Simulation summary

According to r²SCAN, BeTe in P42/mnm has a calculated energy gap of 2.31 eV. Experiment gives BeTe (F-43m) a band gap of 2.8 eV (indirect).

According to HSEsol+SOC, LaPd4Ag2 in I4/mmm has a calculated energy gap of 0.00 eV.

At the LDA+SOC level, LiScSTe in P3m1, #156 shows a calculated energy gap of 0.46 eV.

At the HSE06 level, PdIn3Zn4 in P4/mmm, #123 shows a calculated energy gap of 0.00 eV.

According to PBEsol+D3(BJ), MgZnS2 in P3m1, #156 (pressurized to 2 GPa) has a calculated energy gap of 2.60 eV.

According to mBJ, BaLaAgS3 in Cmcm, #63 has a calculated energy gap of 2.66 eV.

According to DD-RSH-CAM, BiO2 in C2/c (-2.4% uniaxial strain along [100], other dimensions held) has a calculated energy gap of 2.98 eV. In the lab, unstrained BiO2 (C2/c) shows a band gap of 2.0 eV (powder).

At the PBE0 level, YGaAl3N5 in Imm2, #44 ((100) biaxial strain, ε = +0.5%) shows a calculated energy gap of 3.91 eV.

At the GGA-PBEsol level, Mn2FeAl in F-43m, #216 (remark: doubtful) shows a calculated energy gap of 0.00 eV.

At the HSE03 level, A15 Nb3Pt in Pm-3n, #223 shows a calculated energy gap of 0.00 eV. Experiment gives it a band gap of 0 eV (A15, a metal, no gap).

According to MN12-SX, Mg2SSe in P-4m2 (on the lattice of Pt2SSe) has a calculated energy gap of 0.66 eV.

At the LDA level, ZnLaPt2Al2 in P-3m1, #164 (in the MgLaPt2Al2 lattice) shows a calculated energy gap of 0.00 eV.

At the r²SCAN level, TiNbAu in P4/nmm (+1.6% uniaxial strain along [100]) shows a calculated energy gap of 0.00 eV.

At the M06-SX level, FrNa2AsO4 in I-42m, #121 shows a calculated energy gap of 5.05 eV.

At the DD-r²SCANH+SOC level, Y2InTaO7 in Ama2, #40 shows a calculated energy gap of 5.80 eV.

According to r²SCAN, Sc2RuIr in Cmmm, #65 has a calculated energy gap of 0.00 eV.

According to HSE06, Au2S in Pn-3m, #224 has a calculated energy gap of 3.01 eV.

At the HSE06 level, Cd2ZnSe2Te in I-4m2, #119 shows a calculated energy gap of 1.43 eV.

According to HSE06, Li2AgSbS4 in I-42m, #121 (in the Li2AgAsS4 lattice) has a calculated energy gap of 2.68 eV.

According to r²SCAN0, AcScF6 in R-3m (at 8 GPa) has a calculated energy gap of 10.31 eV.

At the r²SCAN0+SOC level, Hg4S3Se in P3m1, #156 shows a calculated energy gap of 0.79 eV.

At the r²SCAN level, Ir2CdAl in Cmmm, #65 shows a calculated energy gap of 0.00 eV.

According to HSE06, CdHfF6 in Fm-3m, #225 (remark: doubtful: two programs disagree under PBEsol) has a calculated energy gap of 8.05 eV.

At the r²SCAN+D3(BJ) level, SO2 in P4_2/mbc, #135 shows a calculated energy gap of 4.66 eV.

According to SCAN, GeSi7 in P-4m2, #115 (biaxially strained by +4.5% in the (001) plane, cell otherwise fixed) has a calculated energy gap of 0.44 eV.

At the LDA level, Cu2GeTe3 in Imm2, #44 ((010) biaxial strain, ε = +2%) shows a calculated energy gap of 0.00 eV.

At the HISS+SOC level, BiTaSe4 in I41/a shows a calculated energy gap of 0.85 eV.

At the DD-r²SCANH level, orthorhombic Bi2SiO5 in Cmc2_1, #36 (ε = -3% along [100], all other strain components zero) shows a calculated energy gap of 4.60 eV.

According to GGA-PBEsol, Sc2NiIn in P4/mmm, #123 has a calculated energy gap of 0.00 eV.

According to HSE06, Zn2GeSiP4 in I-42m, #121 has a calculated energy gap of 1.18 eV.

At the GGA-PBEsol level, Nb3Cu in Cmmm, #65 shows a calculated energy gap of 0.00 eV.

At the LDA level, NbTi5C3N3 in P4mm, #99 shows a calculated energy gap of 0.00 eV.